rSCAN run on CoPt3 (P4/mmm) finished: volume = 14.3 Å³/atom; vs experiment: CoPt3 (Pm-3m): volume 14.06 Å³/atom (diffraction)
DFT (PBEsol) run on Na2TlInBr4 (P2/m), P2/m order with 46% unlike pairs finished: volume = 30.3 Å³/atom
DFT (PBEsol) run on FeCo2PtN (P4/mmm) finished: volume = 10.7 Å³/atom
WC run on La2AlInO6 (R-3) finished: volume = 12.4 Å³/atom
DFT (r2SCAN) run on Cu2SiSe3 (Cc) finished: volume = 20.7 Å³/atom
r²SCAN+D3(BJ) run on ordered BBr1.5I1.5 (P-6), under 1 GPa pressure finished: volume = 32.3 Å³/atom
DFT (r2SCAN) run on Pb2BeSTe2 (I4/mmm) finished: volume = 30.8 Å³/atom
DFT (r2SCAN) run on Ti3Se5 (C2/c), uniaxial [010] strain of +1.2% finished: volume = 21.0 Å³/atom
r²SCANh run on Ca3AsBrCl2 (P4/mmm) finished: volume = 28.0 Å³/atom
DFT (PBEsol) run on Ir7Sn (Fm-3m) finished: volume = 14.6 Å³/atom
MACE-MPA-0 (machine-learned potential) run on Hg2ZnSeTe2 (P3m1), at 2 GPa finished: volume = 31.0 Å³/atom
DFT (r2SCAN) run on L12 AlCo3 finished: volume = 11.5 Å³/atom